Calculated properties

Task: estimate the TM result for the (100) surface of Rb2CrCl4 (space group I4/mmm) (12.4 Å film) (remark: doubtful: it includes the strain energy of another functional's geometry).
Answer: surface energy 0.25 J/m²

Q: What does LDA give for the (0 0 1) surface of monoclinic CsTeSe3 (space group P21/c) (film 19.6 angstroms in thickness)?
A: The electron affinity is 3.38 eV.

Task: estimate the mTASK result for a neutral As-on-Ca antisite in tetragonal Ca2Pd3AgAs4 (space group P-4m2) (periodic cell with 40 atoms).
Answer: density of states within about 0.4 eV of the Fermi level 0.304 states/eV per atom

Task: estimate the PBEsol result for monoclinic CoCu7 (space group P21/m).
Answer: shortest distance between two atoms 2.484 Å

Task: estimate the r2SCAN result for a neutral vacant Ti site in tetragonal TiTaCu (space group P4/nmm) (24-atom supercell, elemental reference states).
Answer: defect formation energy 3.15 eV

Task: estimate the SevenNet-0 (machine-learned potential) result for trigonal Mn2PtNi9 (space group P-3m1) (remark: without LO-TO splitting).
Answer: top optical phonon 271 cm⁻¹

Task: estimate the LDA result for the (1 0 0) surface of orthorhombic ordered In0.5Ga0.5N (space group Pmc21) (film 8.3 angstroms in thickness).
Answer: computed band gap 0.69 eV
Measurements on In0.5Ga0.5N (alloy, wurtzite, P63mc) find a band gap of 1.75 eV (film, 295 K, optical absorption).

Q: What does MS1 give for the (0 1 0) surface of orthorhombic ordered CdS0.5Te0.5 (space group Pmc21) (film 7.5 angstroms in thickness)?
A: The electron affinity is 4.03 eV.